Computed values

Crystal & Space group & System & Theory & Remark & Result & experiment \\
\hline
cubic lanthanum aluminium oxide & Pm-3m, No. 221 & (001)-plane biaxial strain: +0.8% & DFT (LDA) & doubtful & hole mass (harmonic mean over directions) 0.888 m_e & - \\
BeHg3Zn2Se6 & Cm, No. 8 & - & PET-MAD-S 1.6+D3(BJ) (machine-learned potential) & - & bulk modulus 56 GPa & - \\
KNaGeAs2 & Ima2, No. 46 & - & DFT (PBE) & - & lattice constant a 6.645 Å; lattice constant b 6.796 Å; lattice constant c 12.92 Å; density 3.239 g/cm³; mean distance to the nearest neighbour 2.792 Å & - \\
MgScYO4 & Aem2 & at 6 GPa & DFT (PBE) & - & lattice constant a 5.422 Å; lattice constant b 5.345 Å; lattice constant c 11.19 Å; density 4.549 g/cm³; mean distance to the nearest neighbour 1.990 Å & - \\
TaNb6N7 & P-6m2, No. 187 & - & DFT (PBE) & - & calculated band gap 0.00 eV & - \\
manganese ditelluride (MnTe2) & Pa-3, No. 205 & - & DFT (LDA) & - & magnetic moment 0.84 μB/atom & - \\
lanthanum diiodide (LaI2) & I4/mmm, No. 139 & - & vdW-DF-cx & - & density of states within about 0.2 eV of the Fermi level 0.392 states/eV per atom; mean Fermi velocity 4.460 10⁵ m/s; Drude plasma energy (mean over directions) 2.513 eV; Drude plasma energy (in the basal plane) 3.009 eV; Drude plasma energy (along c) 0.909 eV; resistivity times mean free path, ρλ (mean over directions) 37.08 10⁻¹⁶ Ω m² & - \\
altaite (lead monotelluride) & - & - & DFT (PBE) & - & volume 35.3 Å³/atom & volume = 33.61 Å³/atom (298 K, diffraction) \\
ScSbSeTe2 & R3m, No. 160 & - & PBE+D3(BJ) & - & density 5.997 g/cm³; mean distance to the nearest neighbour 2.861 Å; lattice constant a 4.056 Å; lattice constant c 29.21 Å; mean distance from the Sc site to its 6 nearest neighbours 2.829 Å & - \\
AuCu3-type YSn3 & Pm-3m & -3.6% uniaxial strain along [111] & DFT (LDA) & doubtful & density of states within about 0.2 eV of the Fermi level 0.486 states/eV per atom & - \\
Sn2HfGeAs4 & Cm & - & DFT (PBE) & - & density 5.447 g/cm³; mean distance to the nearest neighbour 2.537 Å; lattice constant a 11.50 Å; lattice constant b 7.386 Å; lattice constant c 6.702 Å; β of the conventional cell 122.4 ° & - \\
Hf2TiVO8 & Pm, No. 6 & - & DFT (PBEsol) & - & largest spin moment on one atom 0.695 μB & - \\
CoPd3Ge2Si2 & Pm, No. 6 & under an applied pressure of 6 GPa & DFT (r2SCAN) & - & longest distance from Si to its first shell of neighbours 2.668 Å; change in volume -3.385 % & - \\
GaAlSeS & P3m1, No. 156 & ε_biax = +2.4% in the (0001) plane, all other strains zero & DFT (PBEsol) & - & calculated smallest direct gap 1.125 eV & - \\
TiVMnRu & P4mm, No. 99 & - & PET-OMat-S (machine-learned potential) & - & shear modulus (Hill average) 98.45 GPa; Young's modulus (Hill average) 255.4 GPa; elastic constant C11 402.4 GPa; elastic constant C12 108.5 GPa; elastic constant C13 116.7 GPa; elastic constant C33 400.2 GPa & - \\
Ge4STe3 & Pm & +1.5% biaxial strain in the (001) plane & HSE06@PBE & doubtful: the k-points may have missed a band edge, or a crossing of bands & calculated band gap 0.77 eV & - \\